- WMo2S4Se2 [P-6m2]: r2SCAN+D3(BJ) mean atomic volume 19.3 Å3/atom
- hcp Ru [P6_3/mmc, hexagonal], +0.75% [11-20] uniaxial strain: LAK mean atomic volume 14.1 Å3/atom [experimental value: unstrained Ru (P63/mmc): volume 13.55 Å³/atom (diffraction)]